HSE06 run on Mg2Sn2HgTe5 [P1], on the lattice of Cd2Sn2HgTe5 finished: D(E) averaged from about 0.2 eV below to about 0.2 eV above EF = 0.184 states/eV per atom
PBEsol+DMFT run on AlWTiHf2N5 [Imm2], -2% uniaxial strain along [010] finished: largest paramagnetic-state d-shell local moment at long times = 0.179 μB, maximum instantaneous local moment of a d shell = 1.443 μB, m*/m_band = 1.130
SevenNet-0 (machine-learned potential) run on MoIr3 [I4/mmm] finished: E_form = -0.34 eV/atom
SevenNet-l3i5 (machine-learned potential) run on BSc3Al3Sb7 [R3m] finished: cell volume per atom = 30.1 Å³/atom
vdW-DF-C09 run on Mg4Sc5Ni [P4/mmm], +1% uniaxial strain along [001] finished: calculated band gap = 0.00 eV
r2SCAN+D3(BJ) run on Hf2ZrSnS8 [C2/m] finished: harmonic average of the effective mass of holes over crystal directions = 0.844 m₀, relative energy vs. P2 ordering = 0.029 meV atom⁻¹
HSE03 run on Hf2SnSiO8 [Cmm2] finished: calculated minimum direct energy gap = 4.473 eV
HSE06 run on Mg2SiGeP2As2 [P1], P1 order with 50% unlike pairs finished: D_calc = 3.315 g/cc, mean NN distance = 2.363 angstrom, cell parameter a = 6.727 angstrom, lattice parameter b = 6.732 angstrom, lattice parameter c = 8.248 angstrom
PET-OMat-S (machine-learned potential) run on In5AlP5Sb [P3m1] finished: bulk modulus K = 55 GPa
PBEsol run on hcp Cd, at 1.5 GPa (remark: doubtful) finished: mean carrier speed at the Fermi energy = 12.08 10⁵ m/s
rev-vdW-DF2 run on alpha-GeSe, +0.75% uniaxial strain along [010] finished: harmonic average of the effective mass of holes over crystal directions = 0.339 m₀, E_strain = 0.194 meV atom⁻¹, uniaxial stress (tension positive) = 0.359 GPa
r2SCAN run on Ti3Pt2NiSi3 [P3m1] finished: harmonic average of the effective mass of holes over crystal directions = 2.054 m₀, G_Hill = 82.37 GPa, aggregate Young's modulus Y (VRH) = 213.6 GPa, stiffness matrix element C11 = 291.6 GPa, stiffness matrix element C12 = 121.6 GPa
r2SCAN run on CuAuAl2Se4 [I-4], at 2 GPa finished: electron band mass = 0.14 m₀
PBEsol run on PdAuCu2In8 [I4/mmm] finished: frequency of the lowest Γ-point optical mode (negative values denote imaginary frequencies) = 66.13 1/cm
revTPSS run on SnZrGe2O8 [P-42m] (remark: doubtful: it includes the strain energy of another functional's geometry) finished: E_form = -1.90 eV/atom
OFR2 run on Mg3Hg4Se7 [R3m], R3m order with 14% unlike pairs finished: calculated band gap = 0.00 eV
PBEsol run on Mn3Pb [Pm-3m] (remark: not the ground state) finished: D(E) averaged from about 0.2 eV below to about 0.2 eV above EF = 1.351 states/eV per atom, mean carrier speed at the Fermi energy = 1.511 10⁵ m/s, spin polarisation near the Fermi level = -48.25 %, G_Hill = 44.58 GPa, aggregate Young's modulus Y (VRH) = 117.4 GPa, stiffness matrix element C11 = 123.3 GPa
PET-MAD-S 1.6+D3(BJ) (machine-learned potential) run on GaB3N4 [Imm2] (remark: without LO-TO splitting) finished: highest Γ-point phonon frequency = 1595 1/cm
PBEsol run on Eu2Zn2GeSn [P-6m2] finished: total magnetic moment per atom = 2.33 Bohr magnetons per atom
PBEsol run on Sr4Au3Sb [I4/mmm], +2% biaxial strain in the (001) plane finished: D(E) averaged from about 0.2 eV below to about 0.2 eV above EF = 0.555 states/eV per atom, E_strain = 5.162 meV atom⁻¹, average in-plane stress (tensile positive) = 1.416 GPa
HSE06 run on cubic antiperovskite Ba3SnO, +3% biaxial strain in the (001) plane finished: calculated band gap = 0.00 eV
RPA@r2SCAN run on Ag4Sn [R-3m] (remark: doubtful: it includes the strain energy of another functional's geometry) finished: E_form = 0.08 eV/atom
PET-OMat-S (machine-learned potential) run on Na2SnBr4 [Cmmm] finished: frequency of the lowest Γ-point optical mode (negative values denote imaginary frequencies) = 35.48 1/cm
PET-OMat-S+D3(BJ) (machine-learned potential) run on C14H14N4O6 [P-1], at 3 GPa finished: cell volume per atom = 7.9 Å³/atom; vs observed: C14H14N4O6 (P-1) at ambient pressure: volume = 9.58 Å³/atom (150 K, diffraction)